Calculated properties

Compound & Symmetry & Case & Method & Remark & Top optical phonon [cm-1] & expt. \\
\hline
ThSb & Pm-3m, cubic & - & DFT (PBEsol) & without LO-TO splitting & 123 & - \\
GeSi2 & Imm2 & +1.6% biaxial strain in the (001) plane & Tersoff (force field) & without LO-TO splitting & 501 & - \\
cubic SrTiO3 & Pm-3m & on the lattice of BaTiO3 & MACE-MPA-0 (machine-learned potential) & without LO-TO splitting & 452 & unstrained SrTiO3 (cubic perovskite, Pm-3m): highest zone-centre phonon 544 cm⁻¹ (single crystal, 300 K, infrared ellipsometry) \\
β-RuTa & - & - & r2SCAN meta-GGA & without LO-TO splitting & 140 & - \\
C & - & free-standing 2D crystal & r2SCAN meta-GGA & without LO-TO splitting & 1599 & - \\
fluorite-type NiSi2 & - & under uniaxial strain of -0.8% in the [001] direction & PET-OMAD-S (machine-learned potential) & without LO-TO splitting & 326 & - \\
In2AlSb3 & P3m1, trigonal & - & r2SCAN meta-GGA & without LO-TO splitting & 311 & - \\
HfSSe & P3m1, trigonal & +3% biaxial (0001) strain at constant perpendicular cell length & PBE+D3(BJ) & without LO-TO splitting & 285 & - \\
zinc-blende SiC & - & - & DFT-LDA & without LO-TO splitting & 798 & highest zone-centre phonon 797.5 cm⁻¹ (3C (zinc blende), 292 K, FTIR reflectance) \\
Heusler AuAgZn2 & - & - & SevenNet-l3i5 (machine-learned potential) & without LO-TO splitting & 139 & - \\
HfZrO4 & P-4m2 & - & DFT (PBE) & without LO-TO splitting & 637 & - \\
WO3 & Pm-3m & -2% biaxial strain in the (110) plane & DFT (PBE) & without LO-TO splitting & 643 & - \\